| Crystal | Symmetry | System | Method | Remark | Result | lab value |
|---|---|---|---|---|---|---|
| ordered Sn0.125Ge0.3125Si0.5625 | P1, triclinic | - | r2SCAN | - | lattice parameter a 3.993 Å; cell length b 8.935 Å; c-axis lattice parameter 10.56 Å | - |
| Pd4Ag3 | - | (101) film, t_film ≈ 8 Å, surface ∥ parent {771}_cubic | PBEsol | - | lattice parameter a 2.773 Å; cell length b 28.13 Å; average distance from each atom to its closest neighbor 2.696 Å; z_max − z_min of the atomic positions 7.483 Å | - |
| Sr2AgCuO4 | P4/mmm, tetragonal | - | PBEsol | - | lattice parameter a 5.705 Å; c-axis lattice parameter 3.385 Å; crystal density 6.189 g/cc; average distance from each atom to its closest neighbor 2.118 Å; average distance between Sr and its 8 nearest neighbours 2.635 Å | - |
| BeCd2ZnS4 | R3m, rhombohedral | - | HSE06 | - | lattice parameter a 3.879 Å; c-axis lattice parameter 38.94 Å; crystal density 4.196 g/cc; average distance from each atom to its closest neighbor 2.328 Å; smallest interatomic separation 2.059 Å | - |
| InGa6As7 | Imm2, orthorhombic | Be at the Ga position (Be_Ga) (site 2 of 3), 1 out of 12 | r2SCAN | - | lattice parameter a 4.009 Å; cell length b 28.26 Å; c-axis lattice parameter 5.689 Å; doped-site bond distance d_avg, averaged over the 4 nearest neighbours 2.290 Å; change in cell volume per atom -2.051 % | - |
| Ge2Si5C5 | P3m1, trigonal | - | r2SCAN | - | lattice parameter a 3.191 Å; c-axis lattice parameter 16.66 Å | - |
| Ag2VAsO6 | P-1, triclinic | - | r2SCAN | - | lattice parameter a 6.378 Å; cell length b 6.425 Å; c-axis lattice parameter 7.100 Å | - |
| MnFeGe | Pmmn, orthorhombic | Al at the Fe position (Al_Fe), 1 out of 8 | r2SCAN | - | lattice parameter a 3.164 Å; cell length b 3.902 Å; c-axis lattice parameter 6.577 Å; doped-site bond distance d_avg, averaged over the 10 nearest neighbours 2.589 Å; change in cell volume per atom 1.201 % | - |
| ScOF | Pnma, orthorhombic | P at the O position (P_O), 1 out of 16 | HSE06 | - | lattice parameter a 7.439 Å; cell length b 3.451 Å; c-axis lattice parameter 5.443 Å; doped-site bond distance d_avg, averaged over the 4 nearest neighbours 2.478 Å; change in cell volume per atom 4.420 % | - |
| CaScIn6 | P4/mmm, tetragonal | - | r2SCAN | - | lattice parameter a 4.584 Å; c-axis lattice parameter 9.186 Å | - |
| BaAg4As2 | P42/mnm, tetragonal | Si at the As position (Si_As), 1 out of 8 | r2SCAN | - | lattice parameter a 8.315 Å; c-axis lattice parameter 4.337 Å; doped-site bond distance d_avg, averaged over the 6 nearest neighbours 2.636 Å; change in cell volume per atom -0.568 % | - |
| L12 TiCo3 | - | Nb at the Ti position (Nb_Ti), 1 out of 8 | r2SCAN | doubtful | lattice parameter a 3.592 Å; doped-site bond distance d_avg, averaged over the 12 nearest neighbours 2.565 Å; change in cell volume per atom 0.344 % | - |
| RhAl3S6 | R-3, rhombohedral | - | HSE06 | - | lattice parameter a 5.983 Å; c-axis lattice parameter 16.84 Å; crystal density 3.591 g/cc; average distance from each atom to its closest neighbor 2.377 Å; smallest interatomic separation 2.373 Å | - |
| SeO2 | P212121, orthorhombic | S at the Se position (S_Se), 1 out of 8 | HSE06+D3 | - | lattice parameter a 4.322 Å; cell length b 5.249 Å; c-axis lattice parameter 8.018 Å; doped-site bond distance d_avg, averaged over the 3 nearest neighbours 1.563 Å; change in cell volume per atom 0.097 % | - |
| AuCuSn2 | P-1, triclinic | - | r2SCAN | - | lattice parameter a 4.267 Å; cell length b 5.259 Å; c-axis lattice parameter 11.26 Å | - |
| Cd2HgS3 | Cm | - | PBEsol | - | lattice parameter a 15.24 Å; cell length b 4.139 Å; c-axis lattice parameter 9.829 Å | - |
| rutile MoO2 | - | - | r2SCAN | - | lattice parameter a 4.916 Å; c-axis lattice parameter 2.706 Å; crystal density 6.499 g/cc; average distance from each atom to its closest neighbor 1.956 Å; smallest interatomic separation 1.956 Å | a = 4.847, c = 2.814 Å (diffraction); MoO2 (monoclinic (distorted rutile), P21/c): density 6.5 g/cm³ |
| YSc2Al3N6 | P-3m1 | Hf substituting for Sc, 1 in 8 | r2SCAN | - | lattice parameter a 3.073 Å; c-axis lattice parameter 15.17 Å; doped-site bond distance d_avg, averaged over the 6 nearest neighbours 2.187 Å; change in cell volume per atom -0.021 % | - |
| Ba2ThCu2S5 | C2/m | Mg substituting for Cu, 1 in 6 | r2SCAN | - | lattice parameter a 13.71 Å; cell length b 4.124 Å; c-axis lattice parameter 9.510 Å; doped-site bond distance d_avg, averaged over the 4 nearest neighbours 2.420 Å; change in cell volume per atom 0.735 % | - |
| NiBiSe | - | (001) film, roughly 9 angstroms thick | PBEsol | - | lattice parameter a 6.148 Å; cell length b 6.148 Å; average distance from each atom to its closest neighbor 2.439 Å; z_max − z_min of the atomic positions 7.710 Å | - |
| KBaVF6 | P3m1, trigonal | - | r2SCAN | - | lattice parameter a 5.716 Å; c-axis lattice parameter 4.538 Å | - |
| Sc8Ru2Al | Cm, monoclinic | W at the Sc position (W_Sc) (5-fold site), 1 out of 24 | r2SCAN | - | lattice parameter a 8.032 Å; cell length b 14.60 Å; c-axis lattice parameter 4.816 Å; doped-site bond distance d_avg, averaged over the 5 nearest neighbours 2.838 Å; change in cell volume per atom -1.383 % | - |
| Ca4Zn3Sn | R-3m, rhombohedral | Au at the Zn position (Au_Zn) (8-fold site), 1 out of 12 | r2SCAN | - | lattice parameter a 5.218 Å; c-axis lattice parameter 25.79 Å; doped-site bond distance d_avg, averaged over the 8 nearest neighbours 3.151 Å; change in cell volume per atom -0.443 % | - |
| PdAu4In | C2/m, monoclinic | - | r2SCAN | - | lattice parameter a 9.428 Å; cell length b 4.156 Å; c-axis lattice parameter 5.757 Å | - |
| HgP2 | P-3m1 | Te substituting for P, 1 in 18 | r2SCAN+D3(BJ) | - | lattice parameter a 3.292 Å; c-axis lattice parameter 7.252 Å; doped-site bond distance d_avg, averaged over the 3 nearest neighbours 2.688 Å; change in cell volume per atom -0.541 % | - |
| Mg4Au3Cu | R-3m, rhombohedral | Pd at the Au position (Pd_Au) (14-fold site), 1 out of 12 | r2SCAN | - | lattice parameter a 4.561 Å; c-axis lattice parameter 22.44 Å; doped-site bond distance d_avg, averaged over the 14 nearest neighbours 2.955 Å; change in cell volume per atom -0.682 % | - |
| CaMoO4 | C2/m, monoclinic | Lu at the Ca position (Lu_Ca) (site 1 of 2), 1 out of 4 | PBEsol | - | lattice parameter a 10.98 Å; cell length b 9.837 Å; c-axis lattice parameter 7.434 Å; doped-site bond distance d_avg, averaged over the 6 nearest neighbours 2.228 Å; change in cell volume per atom -2.570 % | - |
| Rb2PdH4 | P42/mnm, tetragonal | - | HSE06 | - | lattice parameter a 5.891 Å; c-axis lattice parameter 8.674 Å; crystal density 3.104 g/cc; average distance from each atom to its closest neighbor 2.031 Å; smallest interatomic separation 1.646 Å | a = 5.827, c = 8.495 Å (diffraction) |
| V3Mn | Fm-3m, cubic | - | r2SCAN | - | lattice parameter a 5.824 Å; crystal density 6.986 g/cc; average distance from each atom to its closest neighbor 2.522 Å; smallest interatomic separation 2.522 Å | - |
| Pb3SSe2 | C2/c, monoclinic | Te at the S position (Te_S), 1 out of 6 | r2SCAN | - | lattice parameter a 7.533 Å; cell length b 13.03 Å; c-axis lattice parameter 7.531 Å; doped-site bond distance d_avg, averaged over the 6 nearest neighbours 3.174 Å; change in cell volume per atom 1.598 % | - |
| Bi3InTe6 | Cmc21, orthorhombic | - | r2SCAN | - | lattice parameter a 12.45 Å; cell length b 15.77 Å; c-axis lattice parameter 7.451 Å | - |
| ordered Cd0.875Zn0.125S | Amm2, orthorhombic | - | r2SCAN | - | lattice parameter a 4.102 Å; cell length b 8.230 Å; c-axis lattice parameter 23.30 Å | - |